Experiment gives TaSe2 (P63/mmc) a work function of 5.5 eV (film, 4 layers, in-situ ultraviolet photoemission). Calculations on a freestanding sheet of 6R-TaSe2 (4 layers) with DFT (PBE) (remark: doubtful) yield a workfunction of 5.4 eV. With PET-OMat-S (machine-learned potential), we obtain for Hf2ZrSi3N8 (space group P1) a volume of 12 Å³/atom. With PBE+D3(BJ), we obtain for the tungsten molybdenum telluride WMoTe4 (space group Pmn21) an electronic DOS in a window of about ±0.4 eV centered on the Fermi energy of 0.329 states/eV per atom. In experiments on Cu (Fm-3m), the volume is 11.83 Å³/atom (diffraction). With LAK, we obtain for Cu (space group Fm-3m) a volume of 12 Å³/atom.